Crystal; Symmetry; Method; Average volume per atom [Å³/atom]; expt.
HfOs2; P63/mmc; GGA-PBE; 16.8; -
ordered PbTe0.75S0.25; Pm-3m, no. 221; r²SCAN; 33.1; -
beta-germanium telluride; -; MS2; 25.5; volume 27.16 Å³/atom (diffraction)
Ti2CO6; C222, no. 21; r²SCAN; 15.1; -
CdHgSSe; R3m, no. 160; GGA-PBEsol; 26.8; -
ZrTa2; I4/mmm, no. 139; PET-MAD-S 1.6 (machine-learned potential); 19.8; -
K; Im-3m; AM05; 74.2; volume 71.77 Å³/atom (66 K, diffraction)
PZT 50/50 (Pb2ZrTiO6); I4mm, no. 107; GGA-PBE; 14.1; -
silver chloride (AgCl); F-43m, no. 216; revPBE; 28.6; AgCl (Fm-3m): volume 21.33 Å³/atom (diffraction)
Heusler MnNi2Sb; Fm-3m, no. 225; GGA-PBEsol; 13.3; volume 13.50 Å³/atom (diffraction)
zincblende gallium phosphide; F-43m, no. 216; LAK; 21.0; volume 20.24 Å³/atom (diffraction)
rhombohedral perovskite potassium niobate; -; GGA-PBE; 13.4; KNbO3 (P4mm): volume 12.98 Å³/atom (diffraction)
Ba2Ni5Ge4; C2/m, no. 12; GGA-PBEsol; 18.6; -
zinc-blende GaAs; F-43m; GGA-PBE; 23.7; volume 22.59 Å³/atom (diffraction)
Ba2TiNbS6; P-3m1, no. 164; MACE-MPA-0 (machine-learned potential); 23.7; -
ordered Sn0.25Si0.25Ge0.5; Cm, no. 8; GGA-PBEsol; 24.5; -